Calculated properties

| Compound | Symmetry | Method | Remark | Result | experiment |
|---|---|---|---|---|---|
| bcc chromium | - | DFT-HSE06 | in its own antiferromagnetic order | net spin moment 0.00 Bohr magnetons per atom | - |
| Ge2Na2S6Zn | Cc, No. 9 | rVV10 | - | length of lattice vector a 7.230 Å; length of lattice vector b 12.479 Å; unit-cell edge length c 11.583 Å; unit-cell angle β 99.79 degrees | - |
| As3Sn4 | R-3m, No. 166 | BLYP | - | atomic volume 29.2 Å^3/atom | volume 24.76 Å³/atom (diffraction) |
| Cs3As | P63cm | BEEF-vdW | - | length of lattice vector a 11.255 Å; unit-cell edge length c 11.575 Å | a = 10.783, c = 11.147 Å (single crystal, 293 K, single-crystal X-ray diffraction) |
| Co3S2Sn2 | R-3m, No. 166 | r2SCAN+D4 | - | longitudinal sound velocity 5.26 km/s; transverse sound velocity vt 2.98 km/s; θ_Debye 396 K | - |
| antifluorite sodium selenide | - | DFT-r2SCAN | - | E_f -1.26 eV atom⁻¹ | formation enthalpy -342 kJ/mol, or -1.18 eV/atom (298 K, thermochemical tables) |
| cubic perovskite barium zirconate | - | DFT-PBE | - | optical dielectric constant 4.87 | electronic permittivity 4 |
| Ag2KS3Sb | P-1, No. 2 | revPBE | - | length of lattice vector a 6.980 Å; length of lattice vector b 9.762 Å; unit-cell edge length c 11.313 Å; lattice angle α 91.73 degrees; unit-cell angle β 92.10 degrees; unit-cell parameter γ 89.77 degrees | - |
| farringtonite magnesium phosphate | P2_1/c, No. 14 | DFT (LDA) | - | length of lattice vector a 5.050 Å; length of lattice vector b 8.105 Å; unit-cell edge length c 8.749 Å; unit-cell angle β 121.11 degrees | a = 5.075, b = 8.236, c = 8.831 Å (powder XRD, on the paper's own axes) |
| β-manganese sulfide | - | vdW-DF2 | - | E_f -0.85 eV atom⁻¹ | formation enthalpy -47.6 kcal/mol (β, sphalerite, 298 K) |
| NaCl-type indium monotelluride | - | optB88-vdW | - | TO phonon frequency at Γ 80.4 cm-1 | - |
| Mg3Al2Si3O12 | Ia-3d | DFT-PBEsol | - | E_f -2.93 eV atom⁻¹ | formation enthalpy -6285 kJ/mol (pyrope, 298.15 K) |
| B10Ba2O17 | P-1, No. 2 | DFT-r2SCAN | - | E_f -2.77 eV atom⁻¹ | - |
| BaAl4Se7 | Pc | HSE06+D3 | - | atomic volume 25.1 Å^3/atom | volume 25.32 Å³/atom (93 K, diffraction) |
| alpha-lithium nitride | - | LAK | - | calculated direct band gap 1.92 eV | - |
| Co2B (dicobalt boride) | I4/mcm, No. 140 | PBE0 | - | net spin moment 0.97 Bohr magnetons per atom | net moment 0.54 μB/atom (at a low temperature, by magnetometry, on a single crystal) |